At the rigid-ion Morse (force field) level, SnZr2SiO8 in Imm2 shows a V/N of 11.5 Å³ per atom.
At the DFT-LDA level, Mg2BeTe3 in Cmc21 shows a calculated minimum direct energy gap of 2.690 eV.
According to PBE+U, Gd2OS2 in P21/c has a formation energy per atom of -2.91 eV per atom.
At the PBEsol+U+SOC level, ULi3O4 in Pmmm (remark: doubtful: it includes the strain energy of another functional's geometry) shows a relative energy vs. I4/mmm ordering of 177.5 meV/atom.
According to rVV10, C4H5F2NO2 in P21/c (4.5 GPa) has a V/N of 7.7 Å³ per atom. When C4H5F2NO2 (P21/c) at ambient pressure is measured, the volume is 9.49 Å³/atom (293 K, diffraction).
At the SCAN level, C4H4FN3O in P21/c (2 GPa) shows a hole effective mass m_h* harmonically averaged over directions of 2.737 m_e.
At the HSE level, Ag3PtSc4 in P4/mmm shows a formation energy per atom of -0.57 eV per atom.
According to HSE, Zr6CuTe2 in P-62m has a calculated VBM–CBM gap of 0.00 eV.
According to MACE-MPA-0 (machine-learned potential), TaLaSr2O6 in R-3 has an elastic stiffness coefficient c44 of 44.60 GPa, a Poisson's ratio (Voigt–Reuss–Hill average) of 0.309, an aggregate compressional wave velocity V_P of 5.462 km/s, a transverse sound velocity v_t of the polycrystalline aggregate of 2.871 km/s and a Debye temperature Θ_D from the average sound velocity of 382.4 K.
At the r²SCANh level, Na2HI in P4/mmm shows a calculated minimum direct energy gap of 4.139 eV and an optical transition energy (median) of 7.822 eV.
At the SevenNet-l3i5 (machine-learned potential) level, Cu3YLa2O6 in C2/m (+3% biaxial strain parallel to (001)) shows a strain energy E_s of 9.714 meV/atom and a ⟨σ_∥⟩ (tension positive) of 3.055 GPa.
According to r²SCAN, ScGaO3 in P63/mmc has an electron band mass of 0.30 m_e.
At the MS-PBEl level, LuCo in Cmcm (remark: doubtful: the average over energy may be far from the value at the Fermi level itself, and can even change the other way) shows a density of states within about 0.2 eV of the Fermi energy of 0.898 states/eV per atom.
According to MACE-MPA-0 (machine-learned potential), RhCo4Ir3 in P4mm has a modulus of rigidity (Hill average) of 141.7 GPa, a Young's modulus (Voigt–Reuss–Hill average) of 362.6 GPa, an elastic stiffness coefficient c11 of 499.0 GPa, an elastic stiffness coefficient c12 of 128.6 GPa, an elastic stiffness coefficient c13 of 212.6 GPa and an elastic stiffness coefficient c33 of 367.9 GPa.
At the GGA-PBEsol level, AgErTe2 in P-421m shows a density of 7.787 g/cm³, an average nearest-neighbor distance of 2.872 Å, a minimum first-shell coordination distance d_min of Ag of 2.839 Å and a longest Ag–X distance (X = first-shell neighbor) of 2.839 Å. As measured, AgErTe2 (P-421m) has a density of 7.6 g/cm³ (tetragonal, AgGdTe2 type, single crystal, X-ray).
At the GGA-PBEsol level, In3CuCe4 in P4/mmm shows a density of states within about 0.2 eV of the Fermi energy of 2.415 states/eV per atom.
At the PBEsol+D3 level, β-tridymite SiO2 in P63/mmc (+1.5% shear, axes [11-20] and [0001]) (remark: doubtful) shows a hole effective mass m_h* harmonically averaged over directions of 1.423 m_e.
At the SevenNet-l3i5+D3(BJ) (machine-learned potential) level, PdCs2O2 in Immm shows a V/N of 20.8 Å³ per atom.
According to GGA-PBEsol, K3AsP2 in C2/c (-0.8% uniaxial strain along [100]) (remark: doubtful) has a hole effective mass m_h* harmonically averaged over directions of 2.240 m_e.
According to PBEsol+D3(BJ), Sr3SiN3 in R-3 (remark: doubtful: it includes the strain energy of another functional's geometry) has a formation energy per atom of -1.34 eV per atom.
According to revTPSS, Hg2Cd3S4Se in I-4m2 (remark: doubtful: the gap is so narrow that the bands may be inverted) has an electron band mass of 0.05 m_e.
At the GGA-PBEsol level, Al3In2PAs4 in Imm2 (+2% biaxial strain parallel to (001)) shows a lowest zone-centre optic mode frequency (negative when imaginary) of 49.42 cm^-1.
At the PBEsol+DMFT level, InAu3Mn in P21/m shows a largest long-lived d-shell local moment in the paramagnetic state of 3.875 μB and a highest instantaneous on-site magnetic moment of the d electrons of 3.959 μB.
At the r²SCAN level, USAs in P4/nmm shows a density of states within about 0.2 eV of the Fermi energy of 0.615 states/eV per atom, a near-E_F spin polarization of 75.55 % and a maximum site-projected spin moment of 2.382 μB. In experiments on USAs (P4/nmm), the ordered moment is 1.2 μB (ZrSiS type, for U).
According to MS-B86bl, NiMn in Cmmm has a density of states within about 0.2 eV of the Fermi energy of 0.972 states/eV per atom, a near-E_F spin polarization of 19.38 % and a maximum site-projected spin moment of 3.205 μB.
According to GGA-PBEsol, O3-ScNaO2 (+4.5% shear, axes [0001] and [1-100]) has an optical transition energy (median) of 8.077 eV, a strain energy E_s of 3.962 meV/atom and a τ of 2.478 GPa.
At the BEEF-vdW level, Ge2H12B2N2 in P21/c (remark: doubtful) shows a hole effective mass m_h* harmonically averaged over directions of 3.021 m_e.
At the HSE level, a 2D form of InSiTe3 (biaxial in-plane strain ε = -1.5%) shows an average nearest-neighbor distance of 2.553 Å, a vertical distance between the top and bottom atoms of 3.806 Å, a minimum first-shell coordination distance d_min of Te of 2.493 Å and a longest Te–X distance (X = first-shell neighbor) of 2.493 Å.
According to PBEsol+DMFT, Fe8Ag in I4/mmm (-2.4% biaxial strain in the (001) plane) has a largest long-lived d-shell local moment in the paramagnetic state of 1.857 μB and a highest instantaneous on-site magnetic moment of the d electrons of 2.388 μB.
According to GGA-PBEsol, Mn3Sb in Cmcm (remark: doubtful: it relaxed to a cell whose proportions differ from the given one's by over 8%) has a magnetic moment per atom of 0.92 μB/atom.
According to MS-B86bl, C29H23OP in Cc (1 GPa) has a calculated VBM–CBM gap of 3.65 eV.
According to GGA-PBEsol, Mg6FeGe2 in P-62m (-4.5% biaxial strain parallel to (11-20)) has a V/N of 17.1 Å³ per atom.